Simulation summary

VPt₄ (C2/m) was studied in r2SCAN, where its atomic volume equals 15 Å³/atom.

Within LDA, UCoP₂ (I4/mmm) (remark: doubtful) is found to have an atomic volume of 15 Å³/atom.

ordered Bi₂Te₂Se₀.₅S₀.₅ (P2/m) (-2.25% uniaxial strain parallel to [010]) was studied in HSE06+D3, where its length of lattice vector a equals 7.422 Å, its lattice parameter b equals 4.166 Å, its c-axis length equals 10.61 Å, its mass per unit volume equals 7.610 g cm⁻³, its average nearest-neighbor distance equals 3.010 Å and its shortest Bi nearest-neighbour distance equals 2.995 Å.

Within HISS, Ta₄Mn (I4/m) is found to have a calculated Eg of 0.0 eV.

Within PBEsol, In₂S₃ (R3̄c) (under +1.8% shear between [112̄0] and [11̄00]) is found to have a direction-averaged hole mass mh (harmonic mean) of 0.653 m0, a ΔE vs. the undeformed cell of 0.586 meV/atom and a shearing stress of 0.477 GPa.

Within r2SCAN+D4, CF₄ phase II (under an applied pressure of 2 GPa) (remark: doubtful) is found to have a direction-averaged hole mass mh (harmonic mean) of 6.903 m0.

Within r2SCAN+D3(BJ), C10H8N6 (P21) (at 1.5 GPa) is found to have an atomic volume of 9 Å³/atom. When C10H8N6 (P21) at ambient pressure is measured, the volume is 9.85 Å³/atom (296 K, diffraction).

Cu₄Sn (R3̄m) was studied in PET-OMat-S (machine-learned potential), where its Voigt–Reuss–Hill shear modulus equals 8.62 GPa, its aggregate Young's modulus Y (VRH) equals 25.10 GPa, its elastic constant C11 equals 103.1 GPa, its elastic constant C12 equals 99.92 GPa, its elastic constant C13 equals 71.73 GPa and its elastic constant C33 equals 150.1 GPa.

Within PBEsol, Cd₂Ga₂Sn₃ (P1̄) is found to have a density of states within about 0.4 eV of the Fermi energy of 0.426 states/eV per atom and an E − E(P1̄ order, 50% unlike pairs) of 0.003 meV/atom.

LuBi (Pm3̄m) was studied in LDA, where its ΔEf equals -0.5 eV per atom.

Sr₂CrNbO₆ (Fm3̄m) (ferromagnetic) was studied in r2SCAN, where its length of lattice vector a equals 7.895 Å, its mass per unit volume equals 5.616 g cm⁻³ and its average nearest-neighbor distance equals 2.136 Å. In the lab, Sr2CrNbO6 (Fm-3m) shows a = 7.873 Å (powder, Rietveld refinement).

Within HSE06, ordered K₁.₅Rb₁.₅H₂F (C2) is found to have a conduction-band effective mass of 0.62 m0.

GeBi2S2Te2 (Imm2) (at 6 GPa) was studied in r2SCAN, where its length of lattice vector a equals 5.581 Å, its lattice parameter b equals 5.933 Å, its c-axis length equals 11.35 Å, its mass per unit volume equals 7.158 g cm⁻³, its average nearest-neighbor distance equals 2.641 Å and its shortest Te nearest-neighbour distance equals 2.833 Å.

Within HSE06, Ba₂Al₃FeO₈ (P3) is found to have an atomic volume of 15 Å³/atom.

Within HSE06, Ta₅Rh (Cmmm) (+3% uniaxial strain parallel to [100]) is found to have a density of states within about 0.2 eV of the Fermi energy of 0.562 states/eV per atom, a ΔE vs. the undeformed cell of 7.495 meV/atom and a σ (uniaxial, tension positive) of 4.362 GPa.

Within HSE06, Cd₂CoPtN (P4/mmm) is found to have a density of states within about 0.2 eV of the Fermi energy of 0.241 states/eV per atom, a Voigt–Reuss–Hill shear modulus of 35.27 GPa, an aggregate Young's modulus Y (VRH) of 97.07 GPa, an elastic constant C11 of 169.9 GPa, an elastic constant C12 of 69.99 GPa and an elastic constant C13 of 89.04 GPa.

ordered K₀.₅Na₀.₅TlCl₄ (I4̄) (uniaxially strained by -3% along [100], zero transverse strain) was studied in PBEsol, where its conduction-band effective mass equals 0.50 m0.

Within r2SCAN, Ga4Al2AsSb5 (C2) (+1% biaxial strain in the (001) plane, other dimensions held) is found to have a conduction-band effective mass of 0.05 m0.

Within r2SCAN, NbW8 (I4/mmm) (+3% biaxial strain in the (001) plane) is found to have an atomic volume of 17 Å³/atom.

antipolar orthorhombic ZrO₂ (under +4.5% shear between [010] and [001]) was studied in GW (G₀W₀@r2SCAN), where its calculated Eg equals 5.3 eV. When unstrained ZrO2 (P21/c) is measured, the band gap is 5.5 eV.

Within r2SCAN, PdCu₄In₃ (P3m1) is found to have a density of states within about 0.2 eV of the Fermi energy of 0.363 states/eV per atom.

La₄AsPTe₂ (Pmm2) (-3% equibiaxial strain in (001)) was studied in HSE06, where its atomic volume equals 30 Å³/atom.

Within EAM (force field), CoAgCu6 (Pmm2) is found to have a Voigt–Reuss–Hill shear modulus of 25.26 GPa, an aggregate Young's modulus Y (VRH) of 70.80 GPa, a Poisson's ratio from the Hill-averaged bulk and shear moduli of 0.401, a longitudinal acoustic velocity (polycrystalline average) of 4.132 km s⁻¹, a shear sound speed (polycrystalline) of 1.677 km s⁻¹ and a Debye temperature (elastic) of 242.5 K.

Cd₂Sn₅S₇ (R3m) (lattice fixed to that of Cd₂Zn₅S₇) was studied in PBEsol, where its density of states within about 0.4 eV of the Fermi energy equals 0.313 states/eV per atom.

Within TM, C26H12Se8 (P-1) (remark: doubtful: it includes the strain energy of another functional's geometry) is found to have a ΔEf of 0.2 eV per atom.

Within PBEsol, SrHfP2O8 (P-3) is found to have a calculated Eg^dir of 4.353 eV.

Within PBEsol, SrAg₆Sn₂ (P4/mmm) is found to have a length of lattice vector a of 4.595 Å, a c-axis length of 9.068 Å, a mass per unit volume of 8.433 g cm⁻³ and an average nearest-neighbor distance of 2.847 Å.

Within HSE06+D3(BJ), C₉H₉ClN₂O₂ (P1̄) is found to have a calculated Eg of 3.5 eV.

Li3PO4 (Pnma) (+3% biaxial strain in the (010) plane) was studied in r2SCAN (remark: without LO-TO splitting), where its ω_max(Γ) equals 1136 1/cm. Experimentally, unstrained Li3PO4 (Pnma) has a highest zone-centre phonon of 1153 cm⁻¹ (powder, infrared absorption).

Y₂NiPdSn (Imm2) was studied in r2SCAN, where its mass per unit volume equals 7.322 g cm⁻³, its average nearest-neighbor distance equals 2.698 Å, its length of lattice vector a equals 4.411 Å, its lattice parameter b equals 8.257 Å, its c-axis length equals 5.749 Å and its ⟨dNN⟩ (Sn site, 4-fold coordination) equals 2.734 Å.

Within PBEsol, TaMoN2 (Pmm2) (Pmm2 order with 17% unlike pairs) is found to have a ΔEf of -0.9 eV per atom.

WNb₂S₆ (P6̄m2) (under an applied pressure of 0.5 GPa) was studied in GFN1-xTB (tight binding) (remark: doubtful: it relaxed to a cell whose proportions differ from the given one's by over 8%), where its density of states within about 0.2 eV of the Fermi energy equals 0.547 states/eV per atom.